As measured, unstrained Si3N4 (P31c) has an optical gap of 5.6 eV (powder, diffuse reflectance edge). GLLB-SC predicts that α-silicon nitride (-0.75% isotropic strain within the (0001) plane) has a calculated minimum vertical band gap of 7.746 eV.

Experiment gives WS2 (P63/mmc) a smallest direct gap of 1.97 eV (spectroscopic ellipsometry). HSE06@PBE predicts that 2H-tungsten disulfide (P6_3/mmc, #194) has a calculated minimum vertical band gap of 2.325 eV.

HSEsol predicts that SnGe2Se3 (Cm, #8) (strained +4.5% in shear between [001] and [010]) has a calculated minimum vertical band gap of 0.391 eV.

Experiment gives In2Ge2O7 (C2/m) a band gap of 4.43 eV. rev-vdW-DF2 gives thortveitite-type In2Ge2O7 (C2/m) a calculated minimum vertical band gap of 1.959 eV.

Experimentally, unstrained TiO2 (rutile, P42/mnm) has a smallest direct gap of 3.2 eV. GFN1-xTB (tight binding) predicts that rutile (titanium dioxide) (-2% uniaxial strain parallel to [001]) has a calculated minimum vertical band gap of 1.533 eV.

PBE0@PBE gives PdNaPSe4 (I4/mcm, #140) (-1.5% isotropic strain within the (100) plane) a calculated minimum vertical band gap of 2.791 eV.

GW (G₀W₀@PBE) gives Al2YLaO6 (Imm2, #44) a calculated minimum vertical band gap of 6.078 eV.

HSE06@PBE predicts that HgCs2S2 (Pbam, #55) has a calculated minimum vertical band gap of 3.337 eV.